First-principles data

| formula | space group | method | result | expt. |
|---|---|---|---|---|
| Os2Si3 | Pbcn | AM05 | a 11.099 Å; cell length b 8.954 Å; c 5.560 Å | a = 11.094, b = 8.927, c = 5.551 Å (diffraction, on the paper's own axes) |
| NiAs-type PtPb | - | r2SCAN0 | a 4.270 Å; c 5.479 Å | a = 4.26, c = 5.47 Å (powder X-ray diffraction) |